{"formula": "H3CuZnO3Cl", "sg": "P2_1/m", "case": "neutral native H interstitial, 36-atom supercell, elemental reference states", "xc": "hybrid DFT (HSE06)", "remark": "doubtful: it includes the strain energy of another functional's geometry", "formation energy [eV]": 0.6}
{"formula": "Sr3Al2Si2", "sg": "Immm", "case": "Sn-on-Si substitution, 5.56% Sn doping", "xc": "DFT (PBEsol)", "density of states within about 0.4 eV of the Fermi level [states/eV per atom]": 0.360}
{"formula": "Zr2AuAg", "sg": "P4mm", "case": "(110)-oriented surface, 4.9-Å-thick slab", "xc": "r²SCAN+SOC", "density of states within about 0.2 eV of the Fermi level [states/eV per atom]": 1.036}
{"formula": "Zr3O2", "sg": "R-3c", "xc": "BLYP", "remark": "doubtful: it includes the strain energy of another functional's geometry", "formation energy [eV/atom]": -2.2}
{"formula": "fluorite CaF2", "case": "Cu-on-Ca substitution, substitution level 1/8", "xc": "vdW-DF2", "remark": "doubtful: it includes the strain energy of another functional's geometry", "substitution energy [eV]": 8.4}
{"formula": "ordered W0.5Mo0.5Ru3", "sg": "P-3m1", "case": "neutral antisite Mo on the W sublattice, 48-atom supercell, elemental reference states", "xc": "DFT (r2SCAN)", "formation energy [eV]": 0.0}
{"formula": "La2Ni2O5", "sg": "P4_2/m", "case": "(101)-oriented surface, 8.3-Å-thick slab", "xc": "DFT (r2SCAN)", "remark": "doubtful: the cell isn't fully relaxed", "surface energy [J/m2]": 1.3}
{"formula": "HfSnSe2Te2", "sg": "C2/m", "xc": "DFT (PBEsol)", "shortest distance between two atoms [Å]": 2.654}
{"formula": "SrCrF4", "sg": "I4/mcm", "xc": "RS-DDH", "calculated widest gap near the Fermi level [eV]": 6.449, "calculated gap between filled and empty levels [eV]": 6.449, "largest spin moment on one atom [μB]": 3.720}
{"formula": "BaCuAs", "sg": "P6_3/mmc", "case": "neutral vacancy on the Cu sublattice, 24-atom supercell, elemental reference states", "xc": "rMS-RPBEl", "remark": "doubtful: it includes the strain energy of another functional's geometry", "formation energy [eV]": 0.3}
{"formula": "Ba2ZnWO6", "sg": "Fm-3m", "case": "vanadium-on-W substitution, substitution level 1/4", "xc": "mBJ", "remark": "doubtful", "net spin moment of the cell [μB]": 1}
{"formula": "GdCu", "case": "(110) film, ca. 12 Å thick, outermost copper exchanged for magnesium", "xc": "DFT (PBEsol)", "mean distance to the nearest neighbour [Å]": 2.989, "height between the outermost atoms [Å]": 11.98, "distance from a replaced site to the nearest atom of the rest of the film [Å]": 3.250}
{"formula": "MgCdSSe", "sg": "Pmc2_1", "case": "(010)-oriented surface, 14.4-Å-thick slab", "xc": "r²SCAN+D4", "ionization potential [eV]": 6.4}
{"formula": "Y8Si3Te4Se", "sg": "R-3m", "case": "neutral vacancy on the Y sublattice (next to 3 Si and 3 Te), 32-atom supercell", "xc": "DFT (r2SCAN)", "mean outward shift of the defect site's first shell of neighbours [Å]": -0.028, "largest shift of a host atom [Å]": 0.110}
{"formula": "Ta10Ge7", "sg": "P-31m", "case": "Sn-on-Ge substitution (6-fold site), substitution level 1/14", "xc": "HISS", "density of states within about 0.4 eV of the Fermi level [states/eV per atom]": 0.367}
{"formula": "Pt2Co3NiCu6", "sg": "Cm", "xc": "DFT (PBEsol)", "calculated band gap [eV]": 0.0}
{"formula": "TaNb2As", "sg": "I-4", "xc": "DFT (PBEsol)", "volume [Å³/atom]": 17}
{"formula": "Cd6SSeTe4", "sg": "P3m1", "case": "neutral vacancy on the Cd sublattice (site 6 of 6), 36-atom supercell", "xc": "DFT (r2SCAN)", "mean outward shift of the defect site's first shell of neighbours [Å]": 0.155, "largest shift of a host atom [Å]": 0.271}
{"formula": "AgCuCdSiTe4", "sg": "I-4", "xc": "hybrid DFT (HSE06)", "formation energy [eV/atom]": -0.3}
{"formula": "powellite (CaMoO4)", "case": "Cr-on-Mo substitution, substitution level 1/4", "experiment": "undoped CaMoO4 (I41/a): band gap 4.76 eV (single crystal, optical absorption edge)", "xc": "PBEsol+U", "calculated widest gap near the Fermi level [eV]": 2.664, "calculated gap between filled and empty levels [eV]": 2.664}
{"formula": "Sc3Bi2Se", "sg": "C2/m", "xc": "hybrid DFT (HSE06)", "density of states within about 0.4 eV of the Fermi level [states/eV per atom]": 0.349}
{"formula": "Ca8BiSb5", "sg": "I-4", "case": "In-on-Sb substitution (site 1 of 2), substitution level 1/10", "xc": "hybrid DFT (HSE06)", "density of states within about 0.4 eV of the Fermi level [states/eV per atom]": 0.143}
{"formula": "HfGe", "sg": "Fm-3m", "case": "(001)-oriented surface, 16.1-Å-thick slab", "experiment": "bulk HfGe (Pnma): band gap 0 eV (metallic, no gap)", "xc": "DFT (r2SCAN)", "calculated band gap [eV]": 0.0}
{"formula": "AgGaTe2", "sg": "I-42d", "case": "Ta substituting for Ag, 1 in 8", "experiment": "undoped AgGaTe2 (I-42d): band gap 1.32 eV", "xc": "SG4", "calculated widest gap near the Fermi level [eV]": 0.261, "calculated gap between filled and empty levels [eV]": 0.000}
{"formula": "Ta2S3", "case": "(110) film, ca. 11 Å thick, outermost tantalum exchanged for vanadium", "xc": "hybrid DFT (HSE06)", "ionization potential [eV]": 3.5}
{"formula": "AcLaS4", "sg": "Cm", "case": "(010)-oriented surface, 10.3-Å-thick slab", "xc": "DFT (r2SCAN)", "surface energy [J/m2]": 0.6}
{"formula": "zincblende GaN", "case": "F-on-N substitution, substitution level 1/16", "xc": "WC", "remark": "doubtful: it includes the strain energy of another functional's geometry", "substitution energy [eV]": 0.1}
{"formula": "cubic Zr2C", "case": "(001)-oriented surface, 9.3-Å-thick slab", "xc": "DFT (r2SCAN)", "mean distance to the nearest neighbour [Å]": 2.266, "distance between the film's outermost nuclei [Å]": 7.128, "shortest distance between two atoms [Å]": 2.247}
{"formula": "K6Fe2O5", "sg": "Cm", "case": "neutral K vacancy (4-fold site), 26-atom cell, from the pure elements", "xc": "DFT (r2SCAN)", "remark": "doubtful: a label or description may not fit the structure that was computed", "formation energy [eV]": 1.0}
{"formula": "Li6NCl3", "sg": "P-3m1", "case": "(11-20)-oriented surface, 7.2-Å-thick slab", "xc": "r²SCAN+D3(BJ)", "calculated smallest direct gap [eV]": 2.102}
{"formula": "Sr2NbN3", "sg": "C2/c", "case": "(001) surface, 18.7 Å film", "xc": "sX-LDA", "calculated smallest direct gap [eV]": 2.438}
{"formula": "KMg2Zn2Bi3", "sg": "R-3m", "xc": "PET-OMat-S (machine-learned potential)", "formation energy [eV/atom]": -0.2}